Task: estimate the r2SCAN result for AgZn5C3 (Pmc21).
Answer: ρ_calc 6.56 g/cm³, energy above the lowest-energy combination of other phases 32 meV per atom and Fermi-level density of states 0.14 per eV per atom

Q: What does r2SCAN give for cubic Os₂HfGe (#225)?
A: The atomic volume is 15.4 Å^3/atom.

Task: estimate the r2SCAN result for orthorhombic TaRhCu (001) (#63).
Answer: E_vac − E_F 4.86 eV

Task: estimate the HSE06 result for orthorhombic InGaS₃ (#36).
Answer: calculated band-gap energy 2.76 eV
Experiment gives InGaS3 (P61) a band gap of 2.73 eV (imaging spectroscopic ellipsometry).

Task: estimate the PBEsol result for Cr23C6-type Co₂₀Al₃B₆.
Answer: ΔH_f -0.33 eV/atom

Task: estimate the r2SCAN+U result for triclinic Mn₃In₃F₁₁ (#1) (remark: the magnetic order is undecided).
Answer: largest atomic magnetic moment 4.24 Bohr magnetons, magnetization 0.23 T and lowest energy among non-FM spin configurations, referenced to FM -8 meV per magnetic atom

Task: estimate the r2SCAN result for tetragonal FeAlGe (#129).
Answer: magnetic moment 0.00 μB/atom

Q: What does r2SCAN give for tetragonal Fe₂IrBe (#129)?
A: The atomic volume is 11.6 Å^3/atom.

Task: estimate the r2SCAN result for rhombohedral InGe₂ (#166).
Answer: calculated band-gap energy 0.00 eV

Task: estimate the LDA result for tetragonal Ti₅Fe₃Rh₅Sn₅ (#119).
Answer: shear modulus G 57 GPa and Young's modulus 154 GPa

Q: What does r2SCAN+rVV10 give for Sc3Se5 (P-1)?
A: The ΔH_f is -1.78 eV/atom.

Q: What does r2SCAN give for Cr5Ge (P4/nmm)?
A: The ρ_calc is 7.04 g/cm³, the energy above the lowest-energy combination of other phases is 22 meV per atom, the E_coh is 3.54 eV/atom and the Fermi-level density of states is 0.39 per eV per atom.

Q: What does PBEsol give for tetragonal FeRhAl₂ (#123)?
A: The shear modulus G is 117 GPa and the Young's modulus is 295 GPa.

Task: estimate the r2SCAN+rVV10 result for Ta2WO7 (P21/c).
Answer: magnetic moment 0.00 μB/atom

Q: What does r2SCAN give for the (111) surface of Pd2MnIn (Fm-3m)?
A: The surface energy σ is 1.40 J/m^2.

Q: What does r2SCAN give for orthorhombic HfCuAg₂ (#59)?
A: The magnetic moment is 0.00 μB/atom.

Q: What does r2SCAN give for Ga3C (P-1)?
A: The atomic volume is 16.9 Å^3/atom.

Q: What does r2SCAN give for tetragonal Mg₃Ga₂N₄ (#86)?
A: The atomic volume is 12.4 Å^3/atom.

Q: What does r2SCAN give for rhombohedral BaCu₃Ga₅ (#166)?
A: The calculated band-gap energy is 0.00 eV.

Q: What does r2SCAN+rVV10 give for Bi4TeS5 (P21/m)?
A: The ΔH_f is -0.40 eV/atom.

Q: What does r2SCAN+rVV10 give for orthorhombic Ba₂Sr₄Pb₂NF (#65)?
A: The ρ_calc is 5.87 g/cm³, the energy above the lowest-energy combination of other phases is 45 meV per atom, the E_coh is 3.71 eV/atom and the Fermi-level density of states is 0.01 per eV per atom.

Task: estimate the a learned potential, on a structure that the potential relaxed and DFT didn't result for trigonal ScBe₂CN (#156).
Answer: MLIP-relaxed volume (no DFT relaxation) 8.61 Å^3/atom, MLIP formation energy (MLIP-relaxed structure, no DFT relaxation) -0.957 eV/atom and MLIP energy above competing phases (MLIP-relaxed structure, no DFT relaxation) 103 meV per atom

Q: What does r2SCAN give for orthorhombic Sm₄EuNi₃C (#59) (remark: 4f moments left out)?
A: The largest atomic magnetic moment is 7.39 Bohr magnetons, the magnetization is 0.00 T, the absolute spin polarisation at the Fermi level is 0.00 % and the lowest energy among non-FM spin configurations, referenced to FM is -26 meV per magnetic atom.

Task: estimate the r2SCAN+rVV10 result for the (310) surface of half-Heusler LiInSn (F-43m).
Answer: surface energy σ 0.77 J/m^2